According to PBEsol, the Hg₃S₂Te(112̄0) surface (P3m1, no. 156) (thickness t = 6.6 Å) has an ionization energy of 5.34 eV. According to LDA, a sheet of MoTe2 (P21/m) (2 layers) has a D(E) averaged from about 0.2 eV below to about 0.2 eV above E_F of 0.268 states/eV per atom. At the PBE level, the (110) surface of Rb4HCl3 (P4/mmm) (16.2 Å film) (remark: doubtful: it includes the strain energy of another functional's geometry) shows a surface energy γ of 0.09 J/m^2. At the PBE level, Ni6In2BiSb (Pmm2) shows a mean atomic volume of 16.3 Å³ per atom. At the rev-vdW-DF2 level, an atomically thin sheet of PbBi₂Te₄ (R3m, no. 160) (1L) shows a mean distance to the closest neighbouring atom of 3.093 Å, a height difference Δz between the highest and lowest atoms of 11.71 Å and a cell length a of 4.420 Å. In experiments on SnO2 (rutile, P42/mnm), the electron affinity is 4.5 eV (approximate, from conduction band minimum versus vacuum). At the LDA level, the tetragonal rutile SnO₂(100) surface (thickness t = 4.8 Å) shows a CBM depth below vacuum of 6.38 eV. According to PBE, Ti₄Co₇Ge₆ (Im3̄m, no. 229) has a cell length a of 7.658 Å. According to PBE, a neutral S-on-Pb antisite in galena (PbS) (Fm-3m) (32-atom cell) has an average displacement of first-nearest-neighbor atoms away from the defect site of 0.034 Å and a largest displacement of a host atom of 0.291 Å. According to PBEsol, the (111) surface of L12 Ni3Fe (Pm-3m) (4.0 Å film) has a mean distance to the closest neighbouring atom of 2.386 Å, a separation of the film's two opposite outermost atomic planes of 1.950 Å and a shortest nearest-neighbor distance of 2.386 Å. At the LDA level, NbZr₂TiSi₄ (Pm, no. 6) shows a calculated band gap E_g of 0.00 eV. At the PBEsol level, CaCu₅ (P6/mmm, no. 191) shows a D(E) averaged from about 0.4 eV below to about 0.4 eV above E_F of 0.406 states/eV per atom. In experiments on AlN (Fm-3m), the bulk modulus is 295 GPa (powder, diamond anvil cell equation of state). At the PBEsol level, AlN (Fm-3m) shows a bulk modulus B_0 of 264 GPa.